With r²SCAN+rVV10, we obtain for CaAc2Te7 (space group #59) a heat of formation of -1.38 eV atom⁻¹.

Calculations on ordered Ba0.5Sr0.5Pd2 (space group #216) with phonons alone in r²SCAN, at 300 K yield an electron mean free path λ at 300 K (r2SCAN) of 26.3 nm.

With r²SCAN, we obtain for PtBr2 (space group #58) an atomic volume of 28.8 Å³ per atom.

Calculations on CsNbO3 (space group #12) with r²SCAN yield an energy relative to competing phases of 86 meV atom⁻¹.

Calculations on RbBF4 (space group R3m) with r²SCAN yield a magnetic moment per atom of 0.00 μB per atom.

Calculations on ordered Rb0.25Li0.75F (space group #190) with r²SCAN yield a heat of formation of -3.05 eV atom⁻¹.

With the learned potential PET-MAD, at its own relaxed structure and not DFT's, we obtain for BaIrN (space group #131) a MLIP-relaxed volume of 21.04 Å³ per atom, a MLIP formation energy (MLIP-relaxed structures) of -0.621 eV atom⁻¹ and a ΔE_MLIP vs. competing phases (all phases MLIP-relaxed) of -55 meV atom⁻¹.

Experimentally, CdPo (F-43m) has a volume of 37.01 Å³/atom (diffraction). With r²SCAN+rVV10, we obtain for CdPo (space group #216) an atomic volume of 37.7 Å³ per atom.

Calculations on Ir4CuB2 (space group Immm) with r²SCAN yield an atomic volume of 11.9 Å³ per atom.

With PBEsol with the coupling to phonons, we obtain for TiNb10Cu (space group #99) a γ of 87.22 mJ/(mol K²).

Experiment gives InS (Pnnm) a highest zone-centre phonon of 317.6 cm⁻¹ (single crystal, 300 K, Raman scattering). Calculations on InS (space group #58) with r²SCAN (remark: without LO-TO splitting) yield a highest Γ-point phonon frequency of 338 cm-1.

Calculations on Cu2PdWTe4 (space group P-42m) (no spin) with r²SCAN yield a density of 7.12 g cm⁻³ and a cohesive energy E_c of 3.59 eV atom⁻¹.

Calculations on NbZn2Ga (space group #123) with r²SCAN yield a density of 8.14 g cm⁻³, an energy relative to competing phases of -61 meV atom⁻¹, a cohesive energy E_c of 3.37 eV atom⁻¹ and a Fermi-level density of states of 0.20 per eV per atom.

With DD-r²SCANH with spin-orbit coupling, we obtain for LaSBr (space group #14) a computed E_g of 4.43 eV.

Calculations on Mo5Re3 (space group #115) with phonons alone in PBEsol, at 300 K yield a 300 K mean free path of conduction electrons of 1.8 nm.

Calculations on Tl3InCl4 (space group #59) with r²SCAN+rVV10 yield a lowest optical phonon frequency of 9 cm-1 and a highest Γ-point phonon frequency including LO–TO splitting of 208 cm-1.

Calculations on Ca3N2 (space group #12) with r²SCAN yield a m_e* of 0.33 mₑ.

Calculations on LiAlMo2O8 (space group #164) with HSE yield a computed E_g of 5.26 eV.

Calculations on LaC6 (space group #191) with GGA-PBEsol yield an atomic volume of 11.0 Å³ per atom.

With r²SCAN+D4, we obtain for Cd2SeCl2 (space group I-4m2) a heat of formation of -1.08 eV atom⁻¹.

Calculations on Ti5ON4 (space group #166) with phonons alone in r²SCAN, at 300 K yield an electron mean free path λ at 300 K (r2SCAN) of 1.6 nm.

Calculations on Na4Ga3Ge3O12Cl (space group #218) with r²SCAN yield a largest squared coupling factor of the longitudinal thickness mode of 1.0 %, a highest longitudinal piezoelectric charge constant of 3.9 pC/N, a maximum longitudinal piezoelectric constant e_33 of 0.21 C/m2, a highest e31,f of a substrate-clamped film of 0.19 C/m2, a highest longitudinal piezoelectric g constant of 78.4 mV m/N and a maximum piezoelectric energy-harvesting FOM (e31,f)²/(ε_0ε_r) of 0.8 GPa.

With r²SCAN, we obtain for LuCo4In (space group #216) a heat of formation of -0.15 eV atom⁻¹.

Calculations on CaSiH (space group #166) with r²SCAN yield a logarithmic average phonon frequency ω_log in r2SCAN of 27.4 meV and an electron–phonon coupling constant times mean square phonon energy in r2SCAN of 741 meV².